Formula & Symmetry & System & experimental value & Theory & Remark & Result \\
\hline
NiRu$_{2}$W & I4/mmm, no. 139 & on the lattice of WCo2Ni & - & r2SCAN meta-GGA & without LO-TO splitting & highest Γ-point phonon frequency 292 cm^-1 \\
InAl$_{2}$P$_{2}$Bi & Cm, no. 8 & - & - & TASK & doubtful & m$_{h}$* (harmonic average over directions) 0.351 m_e \\
NaKSbH & P3m1, no. 156 & - & - & r2SCAN meta-GGA & - & electron effective mass 0.29 m_e \\
Pd$_{3}$Sc$_{2}$Y & P4/mmm, no. 123 & - & - & DFT (PBEsol) & - & intrinsic resistivity at 300 K 14.4 μΩ cm \\
ordered InAs$_{0.2}$Sb$_{0.8}$ & Cm, no. 8 & - & - & r²SCAN+SOC & - & V/N 33.8 Å³/atom \\
Cu$_{9}$Pd$_{2}$Li & P$\bar{3}$m1, no. 164 & - & - & r2SCAN meta-GGA & - & V/N 12.2 Å³/atom \\
KLiZnTe2 & P3m1 & - & - & DFT (PBEsol) & without LO-TO splitting & highest Γ-point phonon frequency 339 cm^-1 \\
TaLi$_{3}$O$_{4}$ & I$\bar{4}$2m, no. 121 & - & - & PET-OMat-S (machine-learned potential) & - & softest optical mode frequency at q = 0 (negative if unstable) 241.2 cm^-1 \\
NbInO$_{4}$ & F$\bar{4}$3m, no. 216 & - & NbInO4 (P2/c): volume 11.96 Å³/atom (diffraction) & HSE06 hybrid DFT & - & V/N 29.1 Å³/atom \\
PbBaC$_{4}$N$_{4}$S$_{4}$ & C2, no. 5 & - & - & WC & doubtful: it includes the strain energy of another functional's geometry & ΔE$_{f}$ -0.15 eV/atom \\
rhombohedral LaFeO3 & R-3c & - & LaFeO3 (orthorhombic perovskite, Pnma): ordered moment 4.4 μB (for Fe, neutron diffraction) & r²SCAN+rVV10 & - & DOS within ~0.2 eV of E$_{F}$ 0.212 states/eV per atom; spin polarisation in the vicinity of the Fermi level -17.22 %; maximum site-projected spin moment 4.010 μB \\
Ca$_{3}$Sb$_{2}$S$_{4}$Te$_{2}$ & R$\bar{3}$m, no. 166 & -0.75% biaxial strain in the (0001) plane & - & HSE06+D3(BJ) & - & theoretical electronic band gap 1.48 eV \\
CdAuCuSiTe$_{4}$ & I$\bar{4}$, no. 82 & - & - & r2SCAN meta-GGA & - & m$_{h}$* (harmonic average over directions) 0.129 m_e; highest Γ-point phonon frequency of the simulation cell 339.1 cm^-1; mixing energy relative to Cu$_{2}$CdSiTe$_{4}$ and Au$_{2}$CdSiTe$_{4}$ in the I$\bar{4}$2m structure -1.230 meV per atom \\
ZrY$_{3}$O & Pm$\bar{3}$m, no. 221 & - & - & DFT-LDA & - & theoretical electronic band gap 0.00 eV \\
IrTaGe & F$\bar{4}$3m, no. 216 & - & - & DFT (PBEsol) & - & softest optical mode frequency at q = 0 (negative if unstable) 180.8 cm^-1; one-third of the trace of the high-frequency dielectric tensor 18.41; directionally averaged long-wavelength refractive index 4.290; birefringence Δn (n$_{e}$ − n$_{o}$) 0.000 \\
AuIrO2 & P63/mmc & - & - & LDA+U & without LO-TO splitting & highest Γ-point phonon frequency 670 cm^-1 \\